Calculations on Ga5AlP2Sb4 [C2] (biaxial ε∥ = -1.6%, (001) plane) with DFT (r2SCAN) yield a lattice constant a of 17.35 Å, a lattice constant b of 5.826 Å, a lattice constant c of 5.986 Å, a density of 5.076 g/cm³, a mean distance to the nearest neighbour of 2.459 Å and a shortest distance from P to its first shell of neighbours of 2.377 Å.
With DFT-PBEsol, we obtain for Co2Ni2Cu3 [Imm2] (8 GPa) a lattice constant a of 2.428 Å, a lattice constant b of 3.513 Å, a lattice constant c of 17.06 Å, a density of 9.719 g/cm³, a mean distance to the nearest neighbour of 2.422 Å and a shortest distance from Ni to its first shell of neighbours of 2.414 Å.
With hybrid DFT (HSE06), we obtain for Sc6S2OSe6 [Imm2] (-1.2% biaxial strain in the (001) plane) a lattice constant a of 11.98 Å, a lattice constant b of 12.52 Å, a lattice constant c of 6.368 Å, a density of 2.866 g/cm³, a mean distance to the nearest neighbour of 2.350 Å and a shortest distance from Sc to its first shell of neighbours of 1.859 Å.
Calculations on Cs2PdHgBr6 [I4/mmm] with hybrid DFT (HSE06) yield a lattice constant a of 8.001 Å, a lattice constant c of 11.44 Å, a density of 4.772 g/cm³ and a mean distance to the nearest neighbour of 2.768 Å.
Calculations on Ga2AlAs3 [I-4m2] (biaxial ε∥ = -1.2%, (001) plane) with DFT (r2SCAN) yield a lattice constant a of 3.964 Å, a lattice constant c of 17.17 Å, a density of 4.814 g/cm³, a mean distance to the nearest neighbour of 2.443 Å, a shortest distance from Al to its first shell of neighbours of 2.444 Å and a longest distance from Al to its first shell of neighbours of 2.444 Å.
Calculations on AgVF6 [R-3] with DFT (r2SCAN) yield a lattice constant a of 5.103 Å, a lattice constant c of 14.55 Å, a density of 4.140 g/cm³ and a mean distance to the nearest neighbour of 1.868 Å.
With DFT (r2SCAN), we obtain for Al4ZrTi2O12 [R-3] (+1.5% uniaxial strain along [11-20]) a lattice constant a of 4.881 Å, a lattice constant c of 26.89 Å, a density of 4.328 g/cm³, a mean distance to the nearest neighbour of 1.874 Å, a shortest distance from Zr to its first shell of neighbours of 2.113 Å and a longest distance from Zr to its first shell of neighbours of 2.120 Å.
With DFT (r2SCAN), we obtain for TaNb5P6 [Amm2] (-3% biaxial strain in the (100) plane) a lattice constant a of 6.787 Å, a lattice constant b of 3.228 Å, a lattice constant c of 16.80 Å, a density of 7.502 g/cm³, a mean distance to the nearest neighbour of 2.520 Å and a shortest distance from Nb to its first shell of neighbours of 2.521 Å.
Calculations on ordered Ge1.25Si1.75C [Pm] with DFT (r2SCAN) yield a lattice constant a of 7.098 Å, a lattice constant b of 3.514 Å, a lattice constant c of 10.59 Å, a density of 4.051 g/cm³, a mean distance to the nearest neighbour of 2.076 Å and a β of the conventional cell of 109.5 °.
With DFT (r2SCAN), we obtain for NbW7 [P4/mmm] (at 4 GPa) a lattice constant a of 4.483 Å, a lattice constant c of 6.330 Å, a density of 18.01 g/cm³, a mean distance to the nearest neighbour of 2.740 Å, a shortest distance from W to its first shell of neighbours of 2.737 Å and a longest distance from W to its first shell of neighbours of 2.751 Å.
Calculations on tetragonal CaTiO3 [I4/mcm] (-1.5% uniaxial strain along [001]) with hybrid DFT (HSE06) yield a lattice constant a of 5.387 Å, a lattice constant c of 7.638 Å, a density of 4.074 g/cm³, a mean distance to the nearest neighbour of 2.028 Å, a shortest distance from O to its first shell of neighbours of 1.909 Å and a longest distance from O to its first shell of neighbours of 1.949 Å. Experiment gives unstrained CaTiO3 (Pnma) a density of 4.1 g/cm³ (293 K). Experiment gives unstrained CaTiO3 (tetragonal, I4/mcm) a = 5.498, c = 7.783 Å (high-temperature phase, between 1498 and 1634 K).
With DFT (r2SCAN), we obtain for GaNbO4 [C2/m] a lattice constant a of 12.52 Å, a lattice constant b of 3.796 Å, a lattice constant c of 6.631 Å, a density of 5.021 g/cm³, a mean distance to the nearest neighbour of 1.885 Å and a β of the conventional cell of 107.9 °. When GaNbO4 (C2/m) is measured, a = 12.66, b = 3.792, c = 6.615 Å (diffraction, on the paper's own axes).
With DFT-PBEsol, we obtain for MnCo5Ga4 [P4/mmm] a lattice constant a of 2.844 Å, a lattice constant c of 14.11 Å, a density of 9.151 g/cm³ and a mean distance to the nearest neighbour of 2.448 Å.
With DFT-PBEsol, we obtain for MnCo2InN [P4/mmm] a lattice constant a of 3.834 Å, a lattice constant c of 3.800 Å, a density of 8.965 g/cm³, a mean distance to the nearest neighbour of 2.067 Å, a shortest distance from N to its first shell of neighbours of 1.900 Å and a longest distance from N to its first shell of neighbours of 1.917 Å.
With DFT-PBEsol, we obtain for Y3Ru2In [P4/mmm] a lattice constant a of 3.422 Å, a lattice constant c of 10.87 Å, a density of 7.612 g/cm³ and a mean distance to the nearest neighbour of 2.955 Å.
Calculations on sulvanite (Cu3VS4) with DFT-PBEsol yield a lattice constant a of 5.335 Å, a density of 4.043 g/cm³ and a mean distance to the nearest neighbour of 2.235 Å. As measured, it has a = 5.391 Å (sulvanite, X-ray diffraction) and a density of 4 g/cm³ (sulvanite, specific gravity, natural mineral).